Calculated properties

When Tl$_{5}$Hg$_{2}$Te$_{5}$ (C2/m, No. 12) (gap: HSE06) is calculated with Meep, on r2SCAN+rVV10, the mask's best-focus shift between two pitches is 14.0 nm and the dense-line contrast of the mask is 93.6 %.
We ran DFT (r2SCAN) on double perovskite NaLa$_{2}$TaO$_{6}$ and found that its bulk modulus is 109 GPa.
When Mg$_{3}$Pd$_{4}$Bi (R-3m, No. 166) is calculated with r2SCAN+rVV10, the bulk modulus is 107 GPa.
Measurements on Sn (hexagonal) find a work function of 4.38 eV (photoelectric effect). We ran DFT (r2SCAN) on the (001) surface of bct Sn (I4/mmm) and found that its work function is 4.10 eV.
We ran hybrid DFT (HSE06) on Ni2GeO4 (Fd-3m) (remark: without scattering by spins) and found that its HSE06 lattice thermal conductivity in the a direction at room temperature from the phonon BTE is 34.67 W/mK, its lattice thermal conductivity κ$_{b}$ at room temperature from HSE06 BTE calculations is 34.67 W/mK, its BTE-predicted c-direction phonon thermal conductivity κ$_{ph}$ at room temperature in HSE06 is 34.67 W/mK, its isotopically pure mean κ$_{L}$ at room temperature (HSE06, BTE) is 35.74 W/mK and its BTE-calculated κ$_{latt}$ in the direction of easiest heat flow at room temperature (DFT-HSE06) is 34.67 W/mK.
When Ag$_{2}$CdSiS$_{4}$ (Pc, No. 7) (temperature: 300) is calculated with Boltzmann equation in the hybrid HSE06, the directionally averaged HSE06 κ$_{L}$ at room temperature is 0.697 W/mK, the smallest eigenvalue of κ$_{lat}$ (HSE06, phonon BTE, T = 300 K) is 0.65 W/mK, the κ$_{ph}$ anisotropy ratio (max/min, 300 K, HSE06-BTE) is 1.15, the mean relative phonon linewidth at room temperature (BTE, HSE06) is 5.58 % and the ratio of coherences' conductivity κ$_{C}$ to total lattice thermal conductivity at room temperature (Boltzmann equation, HSE06) is 19.71 %.
We ran r2SCAN+U on K$_{3}$V$_{3}$O$_{8}$ (P-3m1, No. 164) and found that its ρ is 3.25 g cm⁻³ and its formation energy ΔE$_{cp}$ relative to the most competing phases is -18 meV/atom.
When the LaOsGe$_{3}$(103) surface (I4mm, No. 107) is calculated with DFT (r2SCAN), the specific surface energy is 1.26 J/m2.
We ran DFT (r2SCAN) on BaZrTeO$_{6}$ (P-31c, No. 163) and found that its formation energy per atom is -2.53 eV per atom.
We ran Boltzmann equation in PBEsol on MgZn$_{2}$Te$_{3}$ (Cc, No. 9) (temperature: 300) and found that its isotropic average of κ$_{ph}$ at room temperature from the Peierls-Boltzmann equation at the PBEsol level is 9.98 W/mK, its lattice thermal conductivity along the least conductive direction at room temperature (BTE, PBEsol) is 9.22 W/mK, its max/min anisotropy ratio of κ$_{lat}$ at room temperature from Boltzmann transport calculations using the PBEsol functional is 1.17, its average fractional linewidth Γ/ω at room temperature from the phonon BTE with PBEsol force constants is 1.20 % and its κ$_{C}$/(κ$_{P}$ + κ$_{C}$) at room temperature (PBEsol phonon BTE) is 1.00 %.
When Bi$_{4}$O$_{5}$Cl$_{2}$ (P2$_{1}$/c, No. 14) is calculated with DFT (r2SCAN), the electronic contribution to the dielectric constant from r2SCAN is 4.58.
We ran DFT (r2SCAN) on the CoGa(001) surface (P2$_{1}$, No. 4) and found that its specific surface energy is 1.64 J/m2.
When calcium metagermanate perovskite (Pnma, No. 62) is calculated with hybrid DFT (HSE06), the calculated E$_{g}$^dir is 4.06 eV.
We ran hybrid DFT (HSE06) on Zn$_{3}$In$_{2}$O$_{6}$ (P1, No. 1) and found that its average volume per atom is 12.7 Å^3/atom.
When HfZnGa (P-6m2, No. 187) is calculated with DFT (r2SCAN), the formation energy per atom is -0.44 eV per atom.
We ran DFT (r2SCAN) on Sc$_{8}$CoCu$_{2}$ (C2/m, No. 12) and found that its intermediate-to-maximum principal plasma frequency ratio is 0.98, its solar absorptance of a flat surface is 47 %, its visible light transmission (VLT) at 200 nm film thickness is 0.00 %, its −ε$_{1}$/ε$_{2}$ at 555 nm is 0.00, its reflectivity R(λ = 555 nm) is 48 % and its absolute reflectance anisotropy between polarizations at 555 nm is 2 points.
When AgZn$_{2}$AlSe$_{4}$ (I-42m, No. 121) is calculated with DFT (r2SCAN), the net magnetic moment μ is 0.00 μB/atom.
When Ti$_{3}$Sn$_{7}$O$_{20}$ (Cmmm, No. 65) is calculated with MPB, on r2SCAN with the gap of HSE06, the shortest wavelength with anomalous dispersion in a waveguide is 625 nm.
When BaAs$_{2}$P (C2/m, No. 12) is calculated with ensemble Monte Carlo (on r2SCAN's valleys corrected by HSE06) (remark: with couplings borrowed from higher states), the electron drift velocity at 100 kV/cm is 0.70 10⁷ cm/s.
We ran r2SCAN+rVV10, with independent particles on In$_{2}$Sn$_{3}$Bi$_{2}$ (Pnnm, No. 58) and found that its k (film, λ = 193 nm) is 1.95, its Re(ñ) of the film at 193 nm is 0.41 and its thickness giving an optical density (OD) of 3 at a wavelength of 193 nm is 61 nm.
We ran DFT (r2SCAN) on wadsleyite (dimagnesium silicate) and found that its max. principal κ$_{L}$ (300 K, BTE, r2SCAN) is 24.45 W/mK.
We ran DFT (r2SCAN) on calcium monoaluminate-II (temperature: 300) and found that its four-phonon scattering rate of heat-carrying phonons normalized to their total rate at room temperature (Boltzmann equation, r2SCAN functional) is 13.6 % and its thermal-conductivity-weighted median phonon mean free path at room temperature from r2SCAN BTE calculations is 12.0 nm.
We ran DFT (r2SCAN) on the Y$_{3}$NiZn$_{3}$Ge$_{2}$(20-21) surface (P-62m, No. 189) (spin polarization neglected) and found that its specific surface energy is 1.37 J/m2.
We ran r2SCAN+rVV10 on orthorhombic bismuth orthotantalate and found that its largest longitudinal-mode acousto-optic figure of merit is 10.10 10⁻¹⁵ s³/kg, its largest Brillouin scattering figure of merit n⁷p²/ρv is 445 10⁻⁹ m² s/kg, its dn_avg/dP is 6.27 10⁻³ per GPa and its largest stress-optical coefficient is 10.71 per TPa.
We ran G0W0 from r2SCAN (with r2SCAN's spin-orbit coupling added) on ordered Ga$_{0.5}$Al$_{0.5}$N (Pmc2$_{1}$, No. 26) and found that its calculated lowest direct energy gap at the G0W0 level including spin–orbit interaction is 4.86 eV and its calculated offset of the smallest direct gap above the band gap in G0W0 with SOC is 0.00 eV.
When Al4V2O9 (P-3c1) is calculated with HSE06 with independent particles, at long wavelengths, the HSE06 independent-particle birefringence in the long-wavelength limit is 0.033 and the independent-particle refractive index n(λ → ∞) from the HSE06 band structure is 1.87.
We ran r2SCAN+rVV10 on La2CoAg (P21/m) and found that its rigidity modulus is 16 GPa and its E is 43 GPa.
We ran DFT (r2SCAN) on the LiTi$_{3}$O$_{6}$(10-1) surface (C2/m, No. 12) and found that its work function is 3.27 eV.
Measurements on LaScO3 (Pnma) find a band gap of 6.0 eV (onset of optical conductivity). We ran G0W0 with spin-orbit coupling on orthorhombic lanthanum scandium oxide and found that its calculated energy gap is 6.97 eV.
Measurements on CuTi2O2(PO4)2 (P21/c) find a density of 3.71 g/cm³ (α, powder). When CuTi2O2(PO4)2 (P21/c) is calculated with r2SCAN+U, the ρ is 3.59 g cm⁻³ and the formation energy ΔE$_{cp}$ relative to the most competing phases is -3 meV/atom.
When CdIn$_{4}$As$_{4}$Se (Cm, No. 8) is calculated with hybrid DFT (HSE06), the calculated E$_{g}$^dir is 0.58 eV.
We ran optB86b-vdW on TaW7 (P4/mmm) and found that its ρ is 18.96 g cm⁻³, its formation energy ΔE$_{cp}$ relative to the most competing phases is 0 meV/atom and its N(E$_{F}$) is 0.34 per eV per atom.